Simulation summary

Compound	Symmetry	Case	observed	Method	Remark	Result
SrNi2Si	Pmmn	(100) surface, 4.0 Å film	-	r2SCAN+rVV10	-	work function Φ 3.38 eV
Sc₂In₃GaN₆	P3m1, trigonal	Ga_In (q = 0) defect (site 1 of 3), 36-atom host supercell, chemical potentials taken from the elemental phases	-	PET-MAD-S 1.6 (machine-learned potential)	-	defect formation enthalpy ΔHf -0.19 eV
Sr₂PtI(100) surface	P2₁/m, monoclinic	slab thickness = 12.3 Å	-	DFT-r2SCAN	-	mean nearest-neighbor separation 3.142 Å; film thickness measured between the outermost atomic centers 10.32 Å; shortest interatomic contact 2.849 Å
Cu2HgSnTe4	I-42m	V substituting for Sn, 1 in 4	-	r2SCAN+rVV10	doubtful: the moment doesn't fit the electron count, so bands are partly filled on this k-mesh	net spin magnetization integrated over the cell 1.832 Bohr magnetons; maximum local spin moment 2.077 Bohr magnetons
Ta₂Ti₄SnPb	C2, monoclinic	-	-	DFT-HSE06	doubtful: it includes the strain energy of another functional's geometry	formation energy from the elements -0.12 eV/atom
CoGa₄Al	I4/mcm, tetragonal	Zn_Al defect, 1 in every 4 substituted	-	PET-OMat-S (machine-learned potential)	-	ΔE_sub 0.34 eV
La₂Zr₂O₅Te₂	I4/mmm, tetragonal	v_O (q = 0) defect (4-fold site), 33 atoms per supercell	-	DFT-r2SCAN	-	maximum host-atom displacement 0.066 Å
LaPd2Al3	P6/mmm	In substituting for Al, 11.1% In	-	rMS-RPBEl	-	electronic DOS in a window of about ±0.4 eV centered on the Fermi energy 0.481 states/eV per atom
V₂Pd₉Bi	P4/mmm, tetragonal	Bi_Pd (q = 0) defect (site 4 of 4), 24-atom host supercell, chemical potentials taken from the elemental phases	-	DFT-r2SCAN	doubtful: it includes the strain energy of another functional's geometry	defect formation enthalpy ΔHf 1.41 eV
MnP-type molybdenum monoarsenide	-	-	-	HSEsol	-	electronic DOS in a window of about ±0.4 eV centered on the Fermi energy 0.403 states/eV per atom
CaPtGa₆	P4/mmm, tetragonal	Pd_Pt defect, 1 in every 4 substituted	-	DFT-HSE06	-	electronic DOS in a window of about ±0.4 eV centered on the Fermi energy 0.247 states/eV per atom
NbW4S10	Cm	sheet, 1 layer	-	HSE12s	-	electronic DOS in a window of about ±0.2 eV centered on the Fermi energy 0.183 states/eV per atom
RbTlIn2Cl4	P2/m	Cs substituting for Rb, 1 in 4	-	DFT-HSE06	-	theoretical largest Eg near the Fermi energy 3.099 eV; theoretical gap between the highest occupied and lowest unoccupied levels 3.099 eV
Cd₃Zn₃SeTe₅	P1, triclinic	Ag_Cd defect (site 2 of 3), 1 in every 6 substituted	-	DFT-r2SCAN	-	lattice constant a 4.378 Å; lattice parameter b 7.649 Å; lattice constant c 11.75 Å; average bond length at the dopant site (4 nearest neighbors) 2.733 Å; change in average atomic volume -1.266 %
Mn₂CoO₆	-	Fe_Mn defect in a sheet, 1 in every 8 substituted	-	HISS	doubtful: the cell isn't fully relaxed	theoretical largest Eg near the Fermi energy 2.480 eV; theoretical gap between the highest occupied and lowest unoccupied levels 2.480 eV; net spin magnetization integrated over the cell 27 Bohr magnetons; maximum local spin moment 2.971 Bohr magnetons
ZnCd₅SnO₈	Immm, orthorhombic	-	-	DFT-HSE06	-	theoretical band gap 1.41 eV
PdAu₇	Fm3̄m, cubic	-	-	HSEsol	-	electronic DOS in a window of about ±0.4 eV centered on the Fermi energy 0.209 states/eV per atom
rock-salt CaO	Fm-3m	Au substituting for Ca, 1 in 16	-	DFT-r2SCAN	-	net spin magnetization integrated over the cell 1 Bohr magnetons; maximum local spin moment 0.412 Bohr magnetons
CaO4Cl2	-	sheet	-	DFT-r2SCAN	-	lattice constant a 5.720 Å; thickness t measured between outermost atomic centres 4.218 Å
W₅Ag	-	(010)-oriented slab, thickness ≈ 14 Å, indexed as {100} in the underlying cubic cell	-	DFT-HSE06	-	electronic DOS in a window of about ±0.2 eV centered on the Fermi energy 0.678 states/eV per atom
Ba5Cr5O14	P-3m1	Mo substituting for Cr (site 3 of 3), 1 in 5	-	TASK	not the ground state; doubtful: the run may have ended in a false, metastable or unconverged electronic or spin state	net spin magnetization integrated over the cell 12 Bohr magnetons
Ta₂Se₅	Pmmn, orthorhombic	-	-	HSE06+D3	-	density 5.397 g/cm^3; mean nearest-neighbor separation 2.372 Å; lattice constant a 4.731 Å; lattice parameter b 15.14 Å; lattice constant c 6.499 Å; avg. distance from Ta to its 5 NNs 2.503 Å
Y3Sc5N8	P2/m	neutral Sc-on-Y antisite (site 3 of 3), 32-atom cell, from the pure elements	-	DFT-PBEsol	-	defect formation enthalpy ΔHf -0.52 eV
Au₁₂Cu₃Zn	P4/mmm, tetragonal	In_Au defect (site 3 of 5), In doping level: 4.17%	-	r2SCAN+SOC	doubtful	electronic DOS in a window of about ±0.4 eV centered on the Fermi energy 0.288 states/eV per atom
MgNi₂O₅	C222₁, orthorhombic	-	-	DFT-HSE06	-	theoretical gap between the highest occupied and lowest unoccupied levels 0.000 eV; maximum local spin moment 1.248 Bohr magnetons
Zr₂CoGe(001) surface	P2₁/m, monoclinic	slab thickness = 6.9 Å	-	DFT-HSE06	doubtful: it includes the strain energy of another functional's geometry	surface formation energy 1.75 J m⁻²
DyVO4	I41/amd	(110) surface, 5.0 Å film	bulk DyVO4 (I41/amd): band gap 3.72 eV (powder, diffuse reflectance)	DFT-HSE06	-	theoretical band gap 4.62 eV
CaMgAuAl(001) surface	C2/m, monoclinic	slab thickness = 15.1 Å	-	optPBE-vdW	-	electronic DOS in a window of about ±0.2 eV centered on the Fermi energy 0.485 states/eV per atom
AcAt₃	-	(0001)-oriented slab, ~12 Å thick, outermost At replaced by Cl	-	DFT-PBEsol	-	ionisation energy 4.87 eV
YPd2Al	P63/mmc	neutral Y-on-Al antisite, 32-atom cell	-	LAK	-	electronic DOS in a window of about ±0.4 eV centered on the Fermi energy 0.517 states/eV per atom
Co5Ni3Ag2	P3m1	-	-	PET-OMat-S (machine-learned potential)	-	formation energy from the elements 0.20 eV/atom
SnGe4Si9	R3m	neutral Si vacancy (site 5 of 9), 42-atom cell	-	GFN1-xTB (tight binding)	-	electronic DOS in a window of about ±0.4 eV centered on the Fermi energy 0.242 states/eV per atom